Computed values

Formula, Symmetry, Theory, Remark, Elastic stiffness constant C33 [GPa], Elastic stiffness constant C44 [GPa], Elastic stiffness constant C66 [GPa], experimental value
cubic perovskite KTaO₃, -, B3LYP, -, 436, 107, 107, "C44 = 99 GPa (cubic perovskite, single crystal, Brillouin scattering)"
hexagonal Cs₂W₃O₉(TeO₃), No. 173, RPBE, it relaxed far from the starting structure, 26.5, 8.5, 28.2, -